Simulation summary

formula, symmetry, system, observed, theory, remark, result
Li₂MnClF₄, C2/m, -, -, DFT (r2SCAN), -, volume per atom 12.9 Å^3/atom
intermetallic BaMgSn₅, Cc, -, -, DFT-PBE, -, theoretical minimum direct band gap 0.74 eV
Mg₂TiO₃(TeO₃), P3̄, compare: mixture, -, DFT-PBEsol, -, band gap calculated with the PBEsol functional 3.49 eV
Na₂UF₆ (sodium uranium fluoride), P3̄1m, -, -, r2SCAN+U, the magnetic order is undecided, maximum magnetic moment on an individual atom 1.67 Bohr magnetons; saturation magnetic polarisation Js 0.17 T; energy advantage of parallel spin alignment over the best alternative arrangement 0.0 meV per magnetic atom
Cu₂GaAlTe₄ (copper gallium aluminum telluride), I4̄2m, -, "Cu2GaAlTe4 (alloy, I-42d): band gap 1.45 eV (nanostructure)", hybrid DFT (HSE06), -, theoretical minimum direct band gap 1.17 eV
Na5Mn5P4N, C2/m, -, -, DFT (r2SCAN), -, ρ 3.25 g/cm^3; signed distance to the hull of all other phases (positive above) 36 meV per atom; E_coh 3.28 eV atom⁻¹
yttrium oxychloride, P2₁3, -, -, r2SCAN+rVV10, -, net spin moment 0.00 μB per atom
kesterite Cu₂ZnGeTe₄, -, -, -, hybrid DFT (HSE06), -, theoretical minimum direct band gap 0.76 eV
brownmillerite-type Ca₂Co₂O₅, Pnma, -, -, r2SCAN+U, -, ρ 4.30 g/cm^3; signed distance to the hull of all other phases (positive above) 72 meV per atom; density of states at the Fermi level 0.09 per eV per atom
BaInS2Br, C2221, -, -, r2SCAN+rVV10, -, ρ 4.23 g/cm^3; signed distance to the hull of all other phases (positive above) 63 meV per atom; E_coh 4.14 eV atom⁻¹
intermetallic YCuAl₂, R3̄m, -, -, DFT (r2SCAN), -, E_f -0.50 eV atom⁻¹
GeTa₂Te₄, Cmce, -, -, DFT (r2SCAN), -, ρ 7.93 g/cm^3; signed distance to the hull of all other phases (positive above) -61 meV per atom; E_coh 4.55 eV atom⁻¹
(H₂O₂)(Cl₂)₂, P2₁/c, -, -, r2SCAN+D3, -, E_f -0.31 eV atom⁻¹
Gd₂PuO₆ (gadolinium plutonium oxide), Immm, -, -, DFT (r2SCAN), -, net spin moment 1.78 μB per atom
Li2MgSiO4, Pmn21, -, -, hybrid DFT (HSE06), -, theoretical minimum direct band gap 6.84 eV
KMn₃AsS₂, Immm, -, -, DFT (r2SCAN), -, net spin moment 0.00 μB per atom
BeNiMnO4, P4122, -, -, r2SCAN+U, the magnetic order is undecided, net spin moment 0.00 μB per atom
β-platinum(IV) oxide, Pnnm, -, PtO2 (P-3m1): density 10.2 g/cm³, DFT (r2SCAN), -, ρ 11.73 g/cm^3; E_coh 4.41 eV atom⁻¹
LiYPtGe (lithium yttrium platinum germanide), F4̄3m, -, -, DFT-PBE, -, E_f -0.69 eV atom⁻¹
Rb₃BP₂, C2/c, -, volume 32.33 Å³/atom (diffraction), DFT (r2SCAN), -, volume per atom 32.6 Å^3/atom
RbCaAs, P4/nmm, start: HSE06, -, GW (G0W0@HSE06), -, theoretical bandgap 2.72 eV
intermetallic Na₂Cd, Ibam, -, -, r2SCAN+rVV10, -, E_f 0.01 eV atom⁻¹
KZrH₅ (potassium zirconium hydride), P4/n, spin-paired calculation, -, DFT-PBE, -, ρ 2.88 g/cm^3; E_coh 2.95 eV atom⁻¹
NaTaWO₆ (sodium tantalum tungsten oxide), P3, spin-paired calculation, -, DFT (r2SCAN), -, ρ 6.74 g/cm^3; E_coh 6.37 eV atom⁻¹